Computed values

Experimentally, Cs2Se3 (Cmc21) has a volume of 37.86 Å³/atom (diffraction).
Task: estimate the DFT (LDA) result for Cs2Se3 in #36.
Answer: atomic volume 33.1 Å³ per atom

Q: What does DFT-r2SCAN give for WHf2SiO8 in Pm?
A: The shortest W–neighbor distance in the first coordination shell is 1.944 angstrom and the d_max from W to its first coordination shell is 2.084 angstrom.

Q: What does PBE0@PBE give for ZnCO3 in #167 (at the lattice parameters of CdCO3)?
A: The calculated E_gap is 4.79 eV.

Task: estimate the PBE+D3(BJ) result for Be2SbI in #156.
Answer: E_f 0.11 eV per atom

In the lab, CuZr (amorphous) shows a bulk modulus of 121.5 GPa (ultrasonic velocity).
Task: estimate the DFT-PBEsol result for B2 CuZr.
Answer: K0 135 GPa

Task: estimate the DFT (LDA) result for KNaCl2 in #164 (+1.5% (0001) biaxial strain).
Answer: electron effective mass m* 0.40 m_e

Task: estimate the DFT (LDA) result for BiVS4 in P2/m.
Answer: net spin moment 0.00 μ_B/atom

Task: estimate the DFT (LDA) result for a two-dimensional crystal of PtZrS4.
Answer: electron affinity 5.12 eV